{"compound": "LuO8ScTa2", "space_group": "Cm", "system": "-1% uniaxial strain along [100]", "method": "r²SCAN", "lattice constant a [angstrom]": 13.01, "unit-cell parameter b [angstrom]": 3.944, "c-axis lattice parameter [angstrom]": 6.960, "crystal density [g/cc]": 6.891, "average nearest-neighbor distance [angstrom]": 1.951, "shortest Lu nearest-neighbour distance [angstrom]": 2.096}
{"compound": "MoS8W3", "space_group": "Imm2", "system": "-2% uniaxial strain along [100]", "method": "PBE+D3(BJ)", "lattice constant a [angstrom]": 3.090, "unit-cell parameter b [angstrom]": 24.29, "c-axis lattice parameter [angstrom]": 5.483, "crystal density [g/cc]": 7.297, "average nearest-neighbor distance [angstrom]": 2.395, "shortest W nearest-neighbour distance [angstrom]": 2.395}
{"compound": "Co3Ru3TaTi", "space_group": "P4mm", "method": "r²SCAN", "lattice constant a [angstrom]": 3.724, "c-axis lattice parameter [angstrom]": 7.451, "crystal density [g/cc]": 11.39, "average nearest-neighbor distance [angstrom]": 2.574, "shortest Co nearest-neighbour distance [angstrom]": 2.545, "d_max from Co to its first coordination shell [angstrom]": 2.671}
{"compound": "TmCrSb2Bi", "space_group": "Pbcm", "method": "PBE", "lattice constant a [angstrom]": 12.61, "unit-cell parameter b [angstrom]": 6.294, "c-axis lattice parameter [angstrom]": 6.169}
{"compound": "paraelectric LiNbO3", "space_group": "R-3c", "experiment": "a = 5.138, c = 13.499 Å (diffraction); LiNbO3 (point group 3m, R3c): density = 4.7 g/cm³ (single crystal)", "method": "PBE", "lattice constant a [angstrom]": 5.222, "c-axis lattice parameter [angstrom]": 13.78, "crystal density [g/cc]": 4.525, "average nearest-neighbor distance [angstrom]": 1.989, "shortest distance between niobium and a neighbouring atom [angstrom]": 1.995}
{"compound": "GaInS3", "space_group": "P63/mmc", "method": "r²SCAN", "lattice constant a [angstrom]": 3.966, "c-axis lattice parameter [angstrom]": 15.53, "crystal density [g/cc]": 4.407, "average nearest-neighbor distance [angstrom]": 2.457}
{"compound": "PtPdTe4", "space_group": "C2/m", "system": "+0.8% biaxial strain in the (001) plane", "method": "PBEsol", "lattice constant a [angstrom]": 12.47, "unit-cell parameter b [angstrom]": 4.070, "c-axis lattice parameter [angstrom]": 6.971, "crystal density [g/cc]": 9.265, "average nearest-neighbor distance [angstrom]": 2.694, "shortest Pd nearest-neighbour distance [angstrom]": 2.694}
{"compound": "Ge3Sn", "space_group": "P3m1", "system": "-0.5% uniaxial strain along [0001]", "method": "LDA", "lattice constant a [angstrom]": 4.102, "c-axis lattice parameter [angstrom]": 13.64, "crystal density [g/cc]": 5.622, "average nearest-neighbor distance [angstrom]": 2.496, "shortest Ge nearest-neighbour distance [angstrom]": 2.434, "d_max from Ge to its first coordination shell [angstrom]": 2.614}